According to PET-OMat-S (machine-learned potential), Ga2YLaSi2 in P-3m1, trigonal has a ΔE_f of -0.67 eV per atom.
According to PBEsol, Pt8B3C in P4/mmm, tetragonal has a density of states within about 0.4 eV of the Fermi energy of 0.325 states/eV per atom.
According to HISS, Bi2Sr3Se6 in R-3m, rhombohedral (-1.5% [1-100] uniaxial strain) has a calculated minimum direct band gap of 1.498 eV.
At the optB88-vdW level, InIrZrMg in F-43m, cubic ((001) biaxial strain, ε = +1.5%) shows a strain energy E_s of 2.364 meV atom⁻¹ and a mean in-plane normal stress in the tension-positive convention of 1.415 GPa.
According to r2SCAN, ordered PbS0.4Se0.6 in I4/mmm, tetragonal has a lowest q = 0 optical phonon frequency ν_opt (minus sign if imaginary) of -40.13 cm-1.
According to HSE06, FeMn in Pmmn, orthorhombic has a volume per atom of 9.8 Å3/atom.
According to PBEsol+SOC, CoFe2Ge in P4/mmm, tetragonal has a density of states within about 0.4 eV of the Fermi energy of 0.985 states/eV per atom, a largest local magnetic moment (spin contribution) of 2.211 μ_B and a largest single-atom μ_orb (magnitude) of 0.052 μ_B.
According to PBEsol, BiCuS2 in Pnma, orthorhombic has a ΔE_f of -0.33 eV per atom. Experimentally, BiCuS2 (Pnma) has a formation enthalpy of -138.2 kJ/mol, or -0.3581 eV/atom (298 K, EMF).
According to MACE-MPA-0 (machine-learned potential), BiSbTi4O11 in Cm, monoclinic has a maximum zone-centre vibrational frequency of the computational cell of 872.7 cm-1.
According to r2SCAN+D3(BJ), VSc3O4Br4 in Fmm2, orthorhombic (under 3 GPa) has a magnetic moment per atom of 0.17 Bohr magnetons per atom.
At the LDA level, Tl2CaI4 in C2/m, monoclinic shows a calculated band gap E_g of 2.19 eV.
At the SevenNet-l3i5 (machine-learned potential) level, B2 YIn in Pm-3m shows a volume per atom of 26.8 Å3/atom. When it is measured, the volume is 27.65 Å³/atom (diffraction).
According to SCAN, In2AlGaP3As in Cm has a calculated minimum direct band gap of 1.315 eV.
At the HSE06 level, In3BN3P in P3m1, trigonal ((11-20) biaxial strain, ε = +2%) shows a calculated band gap E_g of 0.00 eV.
According to GW (G0W0@HSE06), ordered Sc0.5In0.25Al0.25N in Cm, monoclinic has a calculated band gap E_g of 2.71 eV.
According to PBEsol, Mn3Mg3Se4Te2 in P3m1, trigonal (lattice fixed to that of Mg3Zn3Se4Te2) has a magnetic moment per atom of 1.23 Bohr magnetons per atom.